Calculated properties

crystal & space group & system & measured & functional & remark & result \\
\hline
C4H4O2 & P21 & +3% biaxial strain in the (001) plane & unstrained C4H4O2 (P21): volume 10.73 Å³/atom (262 K, diffraction) & rVV10 & - & atomic volume 10 Å3/atom \\
CoNi2Zn & No. 123 & - & - & PET-OMat-S (machine-learned potential) & - & polycrystalline shear modulus in the Voigt-Reuss-Hill approximation 76.91 GPa; isotropic Young's modulus in the Voigt–Reuss–Hill (VRH) scheme 201.0 GPa; c11 290.1 GPa; c12 80.38 GPa; c13 148.7 GPa; c33 225.1 GPa \\
In3Au2Co2Sb3 & No. 156 & - & - & DFT-PBEsol & - & lowest zone-centre optic mode frequency (negative when imaginary) 37.62 1/cm \\
BaNbO3 & No. 194 & - & - & MGGAC & - & density of states within about 0.4 eV of the Fermi energy 0.211 states/eV per atom \\
CoPt3Ni4 & No. 44 & - & - & DFT (r2SCAN) & - & atomic volume 13 Å3/atom \\
Sr3Mn2O5 & No. 65 & - & - & DFT (r2SCAN) & - & density of states within about 0.2 eV of the Fermi energy 0.135 states/eV per atom; spin polarization near EF 7.01 %; largest atomic spin magnetic moment 3.444 Bohr magnetons \\
Mg3Y3CuSi2 & No. 189 & - & - & DFT (r2SCAN) & without LO-TO splitting & maximum zone-center phonon frequency (no LO-TO splitting) 300 1/cm \\
BaNiF6 & R-3m & +1.5% biaxial strain in the (0001) plane & - & SevenNet-l3i5 (machine-learned potential) & - & atomic volume 14 Å3/atom \\
Ta3W3Mo2 & Cmm2 & - & - & HSEsol & - & atomic volume 16 Å3/atom \\
V2AlC MAX phase & P63/mmc & +1.5% biaxial strain in the (10-10) plane & unstrained V2AlC (P63/mmc): a = 2.91, c = 13.14 Å (powder, XRD), density 4.81 g/cm³ (polycrystal) & DFT (r2SCAN) & - & c 13.31 Å; mass per unit volume 4.839 g/cm3; mean nearest-neighbour distance 2.197 Å; smallest first-neighbour distance of vanadium 2.009 Å; longest center-to-vertex distance in the V coordination polyhedron 2.027 Å; εzz (z normal to the (10-10) plane) -0.823 % \\
LaAgGe2Al & No. 119 & - & - & PBEsol+D3 & - & density of states within about 0.2 eV of the Fermi energy 0.337 states/eV per atom \\
In2VF6 & No. 12 & ferromagnetic & - & PBE0 & - & net magnetic moment μ 0.1 μB per atom \\
U3O8 & Cmmm & started as Cmmm & U3O8 (C222): volume 15.08 Å³/atom (diffraction) & rVV10+U & - & atomic volume 16 Å3/atom \\
C3H7NO2 & P-1 & at 1 GPa & C3H7NO2 (P-1) at ambient pressure: volume 9.91 Å³/atom (diffraction) & PET-OMAD-S+D3(BJ) (machine-learned potential) & - & atomic volume 8 Å3/atom \\
Nb3CoBi & P21/m & - & - & PET-OMat-S (machine-learned potential) & - & polycrystalline shear modulus in the Voigt-Reuss-Hill approximation 49.55 GPa; isotropic Young's modulus in the Voigt–Reuss–Hill (VRH) scheme 131.3 GPa; VRH Poisson's ratio 0.326; longitudinal wave speed cL in a polycrystal 4.468 km s⁻¹; S-wave velocity of the polycrystalline material 2.273 km s⁻¹; Debye temperature from elastic constants 284.6 K \\
In2ZrCl6 & No. 148 & lattice fixed to that of In2ZrBr6 & - & HLE17 & - & calculated energy gap 2.9 eV \\